First-principles data

A15 Nb₃Pt [No. 223]
functional: DFT-PBEsol
cell volume per atom: 16.9 Å3/atom
lab value: volume = 16.96 Å³/atom (diffraction)

Mo₇(AsF₆)F₄₂ [No. 71]
functional: HSE06+D3
cell volume per atom: 17.7 Å3/atom

VAs [Fm-3m], no spin
functional: DFT-r2SCAN
cell volume per atom: 15.7 Å3/atom

intermetallic Zr₂Nb₃Re [No. 166]
functional: DFT-r2SCAN
cell volume per atom: 19.4 Å3/atom

orthorhombic SrZrO₃ [No. 62]
functional: r2SCAN+rVV10
cell volume per atom: 13.8 Å3/atom
lab value: volume = 13.79 Å³/atom (diffraction)

Sc15MnC8 [P3m1]
functional: DFT-r2SCAN
cell volume per atom: 17.6 Å3/atom

intermetallic YPdAu₂ [No. 59]
functional: DFT (LDA)
cell volume per atom: 17.7 Å3/atom

BaZrO₃ (barium zirconium oxide) [No. 148]
functional: DFT-r2SCAN
cell volume per atom: 16.4 Å3/atom
lab value: BaZrO3 (Pm-3m): volume = 14.73 Å³/atom (diffraction)